First-principles data

* NbV2Si6 (space group C222): MACE-MPA-0 (machine-learned potential) bulk modulus B0 206 GPa
* MgZnGa4O8 (space group F-43m): SevenNet-l3i5 (machine-learned potential) bulk modulus B0 164 GPa
* Al3P2As (space group P3m1): PBE+D3(BJ) bulk modulus B0 83 GPa
* Mg2Hg3S4Se (space group R3m): SevenNet-0 (machine-learned potential) bulk modulus B0 47 GPa
* Na5AgF6 (space group P2/m): PET-MAD-S 1.6 (machine-learned potential) bulk modulus B0 55 GPa
* L12 Ag3Au: SevenNet-l3i5 (machine-learned potential) bulk modulus B0 105 GPa
* LuGaO3 (space group C2/m): SevenNet-0 (machine-learned potential) bulk modulus B0 132 GPa
* RePt9 (space group P-6m2): PET-OMat-S (machine-learned potential) bulk modulus B0 254 GPa
* TaCrN2 (space group P4/mmm): PET-OMat-S (machine-learned potential) bulk modulus B0 269 GPa
* Cs2VPbI6 (space group Fm-3m): PBEsol bulk modulus B0 22 GPa
* MgZrTa2O8 (space group P2): MACE-MPA-0 (machine-learned potential) bulk modulus B0 155 GPa
* wurtzite GaAs (space group P6_3mc): r²SCAN bulk modulus B0 72 GPa; vs expt.: GaAs (F-43m): bulk modulus = 74.8 GPa